| Formula | Space group | System | Functional | Remark | Result | observed |
|---|---|---|---|---|---|---|
| Ag₂CaGeS₄ | I222, orthorhombic | - | LDA | - | lowest optical phonon at the zone centre (negative if imaginary) 47.30 cm⁻¹ | - |
| AuBaBSe₃ | C2/m, monoclinic | at p = 6 GPa | HSE06 | - | calculated smallest direct gap 1.214 eV | - |
| AlGaZn | F4̄3m, cubic | - | r2SCAN | - | density of states within about 0.2 eV of the Fermi level 0.280 states/eV per atom; mean Fermi velocity 11.89 10⁵ m/s; Drude plasma energy (mean over directions) 7.846 eV; resistivity times mean free path, ρλ (mean over directions) 10.27 10⁻¹⁶ Ω m² | - |
| Ga₂Te₃ | I4₁md, tetragonal | - | r2SCAN | - | mean electronic relative permittivity 7.013; long-wavelength refractive index (mean over directions) 2.648 | - |
| SnSiC₃ | R3̄m, rhombohedral | lattice parameters set to GeSiC₃ values | r2SCAN+rVV10 | - | calculated band gap 0.00 eV | - |
| B2 CdO | - | - | LDA | - | density of states within about 0.2 eV of the Fermi level 0.269 states/eV per atom; mean Fermi velocity 1.600 10⁵ m/s; energy relative to the rocksalt structure 375.1 meV/atom | - |
| Au₃AgFr₄S₄ | C2/m, monoclinic | - | PBEsol | - | bulk modulus 11 GPa | - |
| Al₃Cu₃NbTa | P4mm, tetragonal | +1.5% biaxial strain parallel to (001) | HSE06 | - | density of states within about 0.2 eV of the Fermi level 0.361 states/eV per atom; energy relative to the unstrained cell 4.643 meV/atom; mean in-plane stress, positive in tension 3.119 GPa | - |
| GaPOS3 | P1 | +2.4% uniaxial strain along [001], other dimensions held | PBEsol | without LO-TO splitting | highest zone-center phonon 952 cm-1 | - |
| Pt₂ZrS₂Se₄ | P3m1, trigonal | under +1.5% shear between [112̄0] and [11̄00] | rev-vdW-DF2 | - | density of states within about 0.2 eV of the Fermi level 0.125 states/eV per atom | - |
| BaZn3In | I4mm | - | HSEsol | - | volume 23.5 Å³/atom | - |
| TaSiGe | P3212 | - | PBEsol | - | density of states within about 0.2 eV of the Fermi level 0.357 states/eV per atom | - |
| Pb₃S₂Se | P4/mmm, tetragonal | - | r2SCAN | - | formation energy -0.68 eV/atom | - |
| 1T-VSe2 | P-3m1 | +1.6% biaxial strain in the (0001) plane | LDA | - | magnetic moment 0.17 μB/atom | - |
| Pt₂YMg | Fm3̄m, cubic | - | PBEsol | - | volume 18.3 Å³/atom | - |
| ZnAu₂SiO₄ | I4̄, tetragonal | - | HSE06 | doubtful | calculated band gap 0.48 eV | - |
| B₄PAsSb₂ | Pmm2, orthorhombic | at p = 12 GPa | PBEsol | - | volume 14.0 Å³/atom | - |
| AgPdZr₄ | I422, tetragonal | - | r2SCAN | - | lowest optical phonon at the zone centre (negative if imaginary) 99.71 cm⁻¹ | - |
| marcasite-type RuAs₂ | - | +3% strain along [001], no Poisson relaxation | PBE0 | doubtful: the k-points may have missed a band edge, or a crossing of bands | calculated band gap 1.77 eV | unstrained RuAs2 (Pnnm): optical gap = 0.8 eV (powder, 295 K, approximate, diffuse reflectance) |
| Ti3Zn2Ga | Cmmm | - | LDA | doubtful: it includes the strain energy of another functional's geometry | formation energy -0.34 eV/atom | - |
| FrCs2I2Br | Cm | - | PBEsol | - | elastic Debye temperature 92.48 K | - |
| Cu₂Sc₂Ba₃O₅S₂ | I4/mmm, tetragonal | -2.25% strain along [001], no Poisson relaxation | r2SCAN | - | static dielectric constant 20.5 | - |
| La2SnN | R-3m | on the lattice of Y2SnN | r2SCAN+D3(BJ) | - | density of states within about 0.2 eV of the Fermi level 0.497 states/eV per atom; mean Fermi velocity 4.242 10⁵ m/s | - |
| Rb₂KP | Fm3̄m, cubic | - | LDA | doubtful: it includes the strain energy of another functional's geometry | formation energy -0.27 eV/atom | - |
| Rh₃NiRu₄P₄ | P4̄3m, cubic | - | r2SCAN | - | formation energy -0.60 eV/atom | - |
| Al₃Cd₃Sb₃S₂O | Cm, monoclinic | - | r2SCAN | - | highest zone-centre vibration of the computed cell 652.6 cm⁻¹; energy of mixing from CdAlSbS and CdAlSbO in the R3m structure 4.021 meV/atom | - |
| InB₃As₂SbP | Pm, monoclinic | - | LDA | - | formation energy 0.30 eV/atom | - |
| orthorhombic SiS₂ | - | -1.5% uniaxial strain parallel to [100] | r2SCAN+D3(BJ) | - | volume 24.1 Å³/atom | unstrained SiS2 (Ibam): volume = 24.96 Å³/atom (diffraction) |
| MoTeS₄ | P2/m, monoclinic | +3% biaxial strain parallel to (100) | r2SCAN+rVV10 | - | volume 23.5 Å³/atom | - |
| PbGe3O8 | P2/m | - | PET-MAD-S 1.6 (machine-learned potential) | - | volume 10.4 Å³/atom | - |
| In3AlAs4 | Amm2 | on the lattice of In3AlP4 | mTASK | - | calculated smallest direct gap 1.893 eV | - |
| TaLaCa₂O₆ | C2/m, monoclinic | - | AM05 | - | calculated smallest direct gap 3.615 eV | - |